Q: What does HSE06@PBE give for NaI [Fm-3m]?
A: The computed smallest direct gap is 4.578 eV.
When NaI (Fm-3m) is measured, the band gap is 5.9 eV (rock salt, mostly low-temperature values).

Q: What does DFT (PBE) give for a sheet of SnSe2?
A: The computed band gap is 0.76 eV.

Q: What does PET-OMat-S (machine-learned potential) give for GaB2N2P [#156] (at p = 5 GPa)?
A: The volume is 9.6 Å³/atom.

Task: estimate the MACE-MPA-0 (machine-learned potential) result for NbMoN2 [#156].
Answer: elastic constant C44 9.68 GPa

Q: What does r2SCANh give for Ru2GaP [#4] ([001] axis strained by -3%, remaining dimensions unchanged) (remark: doubtful: the step to a band edge, which was taken from another method's bands, may not hold here)?
A: The computed smallest direct gap is 0.610 eV.

Q: What does DFT (PBEsol) give for TiTaNbCo9 [#99] (under biaxial strain of +3% in the (110) plane)?
A: The strain normal to the (110) plane is -1.718 %.

Task: estimate the DFT (PBE) result for GaAl2Sb3 [#119] (+0.5% [001] uniaxial strain).
Answer: hole mass (harmonic mean over directions) 0.128 m_e, energy relative to the unstrained cell 0.135 meV/atom and uniaxial stress, positive in tension 0.281 GPa

Q: What does revPBE give for Fe2NiSi [#216]?
A: The net moment is 1.20 μB/atom.
As measured, Fe2NiSi (F-43m) has a saturation moment per atom of 1.025 μB (inverse Heusler, Hg2CuTi type, SQUID magnetometry).

Q: What does DFT (PBEsol) give for SiGeO4 [#31]?
A: The volume is 8.6 Å³/atom.

Q: What does DFT (PBEsol) give for Lu2O3 (lutetium sesquioxide) [#164] (cell parameters taken from La2O3)?
A: The hole mass (harmonic mean over directions) is 0.896 m_e.

Task: estimate the HSE06@PBE result for BiTaF8 [#65] (at p = 1.5 GPa).
Answer: computed band gap 4.98 eV

Q: What does SevenNet-l3i5 (machine-learned potential) give for MgCa2TeO6 [#225]?
A: The bulk modulus is 128 GPa.

Q: What does DFT-LDA give for Al7P2As5 [#160]?
A: The mean electron mass is 0.35 m_e.

Q: What does PET-MAD-S 1.6 (machine-learned potential) give for PbNbCSn [P3m1] (at 1 GPa)?
A: The volume is 20.8 Å³/atom.

Task: estimate the MACE-MPA-0 (machine-learned potential) result for MgSnP2 [I-42d].
Answer: energy of formation -0.33 eV/atom

Task: estimate the DFT (PBEsol) result for Cs3LaBr6 [#225] (cell parameters taken from Cs3ErBr6).
Answer: mean distance to the nearest neighbour 3.176 Å and mean distance from the La site to its 6 nearest neighbours 2.850 Å

Q: What does DFT-LDA give for orthorhombic indium(II) sulfide?
A: The elastic Debye temperature is 238.0 K.

Task: estimate the GW (G0W0 from LDA) result for rock salt zinc monoxide [#225].
Answer: computed band gap 2.32 eV
In the lab, ZnO (phase not stated) shows a band gap of 3.37 eV (intrinsic ZnO).

Task: estimate the PET-OMAD-S (machine-learned potential) result for Ta2MoVC4 [R-3m].
Answer: lowest optical phonon at the zone centre (negative if imaginary) 82.46 cm⁻¹

Q: What does DFT (PBEsol) give for Ba2LaRuO6 [#148] (remark: not the ground state)?
A: The energy of formation is -2.46 eV/atom.

Task: estimate the DFT (PBE) result for YInAl2O6 [#155].
Answer: mean electron mass 0.34 m_e

Q: What does MACE-MPA-0 (machine-learned potential) give for GePN3 [#38]?
A: The volume is 12.2 Å³/atom.

Task: estimate the PET-OMat-S (machine-learned potential) result for Zn8SSe4Te3 [#156].
Answer: bulk modulus 50 GPa

Task: estimate the DFT (PBEsol) result for Pd5SiSn [#160] (at p = 8 GPa).
Answer: density of states within about 0.2 eV of the Fermi level 0.354 states/eV per atom